crystal, space group, case, method, remark, result, expt.
anosovite-type tantalum(V) nitride, -, -, "HSE06, corrected for spin-orbit coupling", -, calculated band-gap energy 2.3 eV, -
monoclinic K2EuSiSe5, "P21/c, monoclinic", -, r2SCANh, -, volume per atom 29 Å³/atom, "volume 28.44 Å³/atom (171 K, diffraction)"
β-GaS, P63/mmc, -, r2SCANh, -, ε_inf 5.35, "electronic permittivity 6.7 (hexagonal, in the basal plane)"
tetragonal dinickel boride, "I4/mcm, tetragonal", -, revPBE+D3, -, formation enthalpy -0.4 eV/atom, "formation enthalpy -63.8 kJ/mol (tetragonal, 298 K)"
BaLa2ZnO5, I4/mcm, -, r2SCAN0, -, calculated band-gap energy 5.7 eV, "optical gap 4.7 eV (roughly, from a Tauc plot for an indirect gap, at an unstated temperature, by diffuse reflectance, on a powder)"
orthorhombic Ba3GeS5, "Pnma, orthorhombic", -, r2SCAN0, -, a-axis lattice constant 12.086 Å; b-axis length 9.569 Å; length of lattice vector c 8.657 Å, "a = 12.053, b = 9.55, c = 8.598 Å (296 K, diffraction, on the paper's own axes)"
cubic titanium tetrabromide, -, -, rev-vdW-DF2, -, a-axis lattice constant 11.137 Å, "a = 11.27 Å (D1_1 (SnI4 type), diffraction)"
cubic indium monotelluride, "Fm-3m, cubic", -, PBE, "the same as its TO mode, since it is a metal in this method", LO(Γ) frequency 77.0 cm⁻¹, -
PdCrO2, R-3m, -, r2SCAN0, -, volume per atom 11 Å³/atom, -
Y5Pb3, P63/mcm, -, BLYP, -, net spin moment 0.0 μB per atom, -
tetragonal Tl6SI4, "P4/mnc, tetragonal", -, optB86b-vdW, -, volume per atom 37 Å³/atom, "volume 36.69 Å³/atom (293 K, diffraction)"
CdI2-type magnesium iodide, -, -, "MACE-MPA-0 (a learned potential that was trained on PBE), at its own relaxed structure and not DFT's", -, formation enthalpy -1.1 eV/atom, "formation enthalpy -364 kJ/mol, or -1.26 eV/atom (trigonal)"
orthorhombic tantalum nickel sulfide, "Cmcm, orthorhombic", -, MS2, -, a-axis lattice constant 3.403 Å; b-axis length 13.091 Å; length of lattice vector c 15.065 Å, "a = 3.415, b = 12.146, c = 15.097 Å (orthorhombic, earlier experimental structure determination, on the paper's own axes)"
Cd2SiO4, Fddd, -, "PBEsol, at 300 K with vibrations, on the crystal relaxed again in that", -, volume per atom 13 Å³/atom, -
inverse Heusler Fe2CoGa, -, -, vdW-DF2, -, volume per atom 13 Å³/atom, Fe2CoGa (Fm-3m): volume 11.99 Å³/atom (diffraction)
cubic Ba4Ag3Ge20, "Pm-3n, cubic", -, r2SCAN+D4, -, formation enthalpy -0.3 eV/atom, -
α-BiBO, "C2, monoclinic", -, rev-vdW-DF2, -, volume per atom 11 Å³/atom, volume 11.13 Å³/atom (diffraction)
tetragonal NdAlGe, "I41md, tetragonal", -, revPBE, -, volume per atom 23 Å³/atom, -
chalcopyrite AGS, -, -, HSE06+D3, -, shear modulus (isotropic average) 20.2 GPa; effective isotropic Young modulus Y 55.6 GPa; ν (polycrystalline) 0.374; second-order elastic constant C11 95.9 GPa; second-order elastic constant C12 65.3 GPa; second-order elastic constant C13 64.4 GPa, "shear modulus 19 GPa, Young's modulus 52 GPa, Poisson's ratio 0.37, C11 87.9 GPa (chalcopyrite, Brillouin scattering), C12 58.4 GPa (tetragonal, single crystal, 298 K), C13 59.2 GPa (chalcopyrite, Brillouin scattering)"
Cu6Sn5, C2/c, -, r2SCAN0, -, formation enthalpy 0.0 eV/atom, "formation enthalpy -77.4 kJ/mol (η', 298 K)"
monoclinic K3Ta2AsS11, "Cc, monoclinic", single point on the r2SCAN geometry, LC-ωPBE, -, calculated band-gap energy 7.7 eV, "optical gap 2.21 eV (powder, electronic absorption spectroscopy)"
orthorhombic cerium monosilicide, "Pnma, orthorhombic", -, rev-vdW-DF2, -, net spin moment 0.4 μB per atom, "saturation moment per atom 0.875 μB (orthorhombic FeB-type, single crystal)"
cubic rubidium tetrahydroborate, "F-43m, cubic", -, HSE06+D3, -, a-axis lattice constant 6.810 Å, -
C15 ZrCr2, Fd-3m, -, r2SCANh, -, local spin moment on Cr 3.27 μ_B, -
diamond (carbon), -, -, MS2, without LO-TO splitting, highest-frequency Γ mode without LO–TO splitting 1366 cm⁻¹, "highest zone-centre phonon 1332 cm⁻¹ (diamond, single crystal, T2g, Raman)"
CrBr3, R-3, -, BLYP, it relaxed far from the starting structure; the highest of several in any direction, LO(Γ) frequency 278 cm⁻¹, -
C-type lanthanum(III) oxide, -, -, HSEsol, -, a-axis lattice constant 11.264 Å, "a = 11.309 Å (cubic, powder, 298 K, minority phase in V-Fe-Ti-Cr-La alloy, 5 at% La, XRD Rietveld refinement)"
monoclinic K2CuGa3Se6, "C2/c, monoclinic", -, vdW-DF3-opt2, -, formation enthalpy -0.8 eV/atom, -
cubic perovskite BZO, -, -, revPBE, the highest polar mode's, long-wavelength transverse optical (TO) phonon frequency 453 cm⁻¹, -
A15 Nb3Sn, Pm-3n, -, revPBE, -, a-axis lattice constant 5.341 Å, "a = 5.29 Å (powder, 288 K, pulverized single crystal, X-ray diffraction)"
elpasolite cesium sodium bismuth chloride, -, -, PBEsol, -, volume per atom 32 Å³/atom, "volume 31.87 Å³/atom (298 K, diffraction)"
CdI2-type vanadium dichloride, -, -, vdW-DF2, -, a-axis lattice constant 3.681 Å; length of lattice vector c 5.886 Å, "a = 3.601, c = 5.835 Å (CdI2 type)"